First-principles data

Q: What does rSCAN give for MgBeGe₂P₄ in #82 ((001) in-plane biaxial strain of -2.4%)?
A: The cell volume per atom is 19.1 Å^3/atom.

Q: What does HSE06 give for Si₂Ge₃C in #44?
A: The cell volume per atom is 17.8 Å^3/atom.

Q: What does r2SCAN give for Sr6S5Se in C2/m?
A: The cell volume per atom is 28.1 Å^3/atom.

Q: What does rMS-RPBEl give for Ra₄AsP₃H₄ in #160?
A: The cell volume per atom is 28.2 Å^3/atom.

As measured, MgSiO3 (Pbca) at ambient pressure has a volume of 10.41 Å³/atom (diffraction).
Q: What does rigid-ion Morse (force field) give for MgSiO3 in R32 (at 2 GPa)?
A: The cell volume per atom is 9.0 Å^3/atom.

Q: What does LDA give for TiNbSe₄ in #10 ((001) in-plane biaxial strain of +2%)?
A: The cell volume per atom is 20.5 Å^3/atom.

Q: What does PBEsol give for Sr₃CaCl₈ in #221?
A: The cell volume per atom is 26.7 Å^3/atom.

Q: What does LDA give for ZrZnSb₂ in #38?
A: The cell volume per atom is 21.3 Å^3/atom.

Q: What does PET-OMAD-S (machine-learned potential) give for Cd₄SeTe₃ in #38?
A: The cell volume per atom is 32.7 Å^3/atom.

As measured, unstrained CuGaCl4 (P-42c) has a volume of 24.90 Å³/atom (288 K, diffraction).
Task: estimate the MACE-MPA-0 (machine-learned potential) result for CuGaCl₄ in #82 ((001) in-plane biaxial strain of -2%) (remark: doubtful: it relaxed to a cell whose proportions differ from the given one's by over 8%).
Answer: cell volume per atom 28.6 Å^3/atom

Q: What does r2SCAN give for SrSc₂ZrO₆ in #164?
A: The cell volume per atom is 13.7 Å^3/atom.

Q: What does PBEsol give for Ag3Ge in Pm-3m?
A: The cell volume per atom is 16.8 Å^3/atom.

Measurements on Ir (Fm-3m) find a volume of 14.15 Å³/atom (diffraction).
Task: estimate the PBEsol result for hcp Ir in P63/mmc.
Answer: cell volume per atom 14.1 Å^3/atom

When unstrained MnNi3 (Pm-3m) is measured, the volume is 11.60 Å³/atom (diffraction).
Q: What does TM give for L12 MnNi₃ in #221 (-1% uniaxial strain parallel to [001])?
A: The cell volume per atom is 10.9 Å^3/atom.

Q: What does r2SCAN give for Zn₃NF₃ in #221?
A: The cell volume per atom is 11.0 Å^3/atom.

Task: estimate the HISS result for Mg6NiPtPd4 in I4/mmm.
Answer: cell volume per atom 15.4 Å^3/atom

In experiments on AlSb (F-43m), the volume is 28.86 Å³/atom (diffraction).
Q: What does PBEsol give for wurtzite AlSb in P63mc?
A: The cell volume per atom is 29.3 Å^3/atom.

Q: What does PET-MAD-S 1.6 (machine-learned potential) give for Ga4NPAs2 in Amm2?
A: The cell volume per atom is 19.0 Å^3/atom.

Task: estimate the MACE-MPA-0 (machine-learned potential) result for TaFeRh₂ in #123.
Answer: cell volume per atom 14.3 Å^3/atom

Q: What does LAK give for WPt₂ in #71 (at 8 gigapascals)?
A: The cell volume per atom is 15.1 Å^3/atom.

Q: What does PBEsol give for MgZr₂Rh₃ in #123?
A: The cell volume per atom is 16.6 Å^3/atom.

Q: What does r2SCAN+rVV10 give for Ge₂In₂Te₅ in #164?
A: The cell volume per atom is 29.3 Å^3/atom.

Task: estimate the r2SCAN result for Sc2InGaN4 in C2/m.
Answer: cell volume per atom 11.3 Å^3/atom

Task: estimate the PET-MAD-S 1.6 (machine-learned potential) result for Pd₄SnBi in #216.
Answer: cell volume per atom 18.4 Å^3/atom

Task: estimate the PBEsol result for Pb₆CdSTe₆ in #160 ((0001) in-plane biaxial strain of +1.5%).
Answer: cell volume per atom 31.6 Å^3/atom

Task: estimate the HSE06 result for Sr₂Al₃ in #43.
Answer: cell volume per atom 28.0 Å^3/atom

Q: What does HISS give for ScAg₂Zn in #225?
A: The cell volume per atom is 17.8 Å^3/atom.

Q: What does HSE06 give for PdNiGe in #129 (+1% uniaxial strain parallel to [001])?
A: The cell volume per atom is 13.4 Å^3/atom.

Q: What does PET-OMat-S (machine-learned potential) give for MgCdSSe in #156 (at 2 gigapascals)?
A: The cell volume per atom is 25.4 Å^3/atom.

Task: estimate the HSE06 result for TaRh2 in Cmmm (-1.6% biaxial strain in the (001) plane).
Answer: cell volume per atom 14.5 Å^3/atom

Task: estimate the PBEsol result for Rb₂CdO₂ in #72.
Answer: cell volume per atom 20.9 Å^3/atom

Task: estimate the PET-OMat-S (machine-learned potential) result for Zn4Al in Cmmm.
Answer: cell volume per atom 17.0 Å^3/atom